Calculated properties

[LDA] beta-copper(I) tetraiodomercurate(II) (I-42m), +1.5% strain applied along the [001] axis: volume = 31.3 Å³/atom; vs lab value: unstrained Cu2HgI4 (I-42m): volume 32.45 Å³/atom (diffraction)